DFT results

Formula & Symmetry & System & Method & Remark & Maximum zone-center phonon frequency (no LO-TO splitting) [cm^-1] & experiment \\
\hline
AuIn$_{2}$Sb$_{2}$ & C2/c & - & PET-OMat-S (machine-learned potential) & without LO-TO splitting & 123 & - \\
SrSc$_{2}$ZrO$_{6}$ & R32 & - & rigid-ion Morse (force field) & without LO-TO splitting & 843 & - \\
RhCd2 & P4/mmm & +1.6% biaxial strain in the (001) plane & WC & without LO-TO splitting & 219 & - \\
CaF2 & Fm-3m & - & rSCAN & doubtful; without LO-TO splitting & 335 & highest zone-centre phonon = 320 cm⁻¹ (fluorite, Raman spectroscopy) \\
IrNi$_{2}$Cu$_{2}$ & R$\bar{3}$m & - & PET-OMat-S (machine-learned potential) & without LO-TO splitting & 266 & - \\
rock-salt titanium(IV) carbide & Fm$\bar{3}$m & - & PW91 & without LO-TO splitting & 509 & - \\
Ge5Si & Imm2 & +1.5% biaxial strain in the (001) plane & DFT (PBEsol) & without LO-TO splitting & 376 & - \\
HfSnO$_{4}$ & Cmmm & P = 5 GPa & DFT (PBEsol) & without LO-TO splitting & 790 & - \\
TiSe2 & - & sheet & DFT-LDA & without LO-TO splitting & 314 & - \\
BeZn3Te4 & P3m1 & +5.4% shear strain between [1-100] and [0001] & DFT (PBEsol) & without LO-TO splitting & 460 & - \\
SrMg$_{2}$Pb & P4/mmm & - & PET-MAD-S 1.6 (machine-learned potential) & doubtful: it relaxed to a cell whose proportions differ from the given one's by over 8%; without LO-TO splitting & 186 & - \\
InAlO3 & Cm & - & MACE-MPA-0+D3(BJ) (machine-learned potential) & without LO-TO splitting & 768 & - \\
TlI & - & sheet, +6% biaxial strain in its plane & DFT-LDA & without LO-TO splitting & 105 & - \\
Hf$_{2}$Ti$_{2}$Si$_{3}$Ge & Pm & - & SevenNet-l3i5 (machine-learned potential) & without LO-TO splitting & 409 & - \\
PbGe$_{2}$C$_{3}$ & P3m1 & - & DFT (PBEsol) & without LO-TO splitting & 748 & - \\
boron antimonide (BSb) & - & 2D slab & DFT (PBE) & without LO-TO splitting & 702 & - \\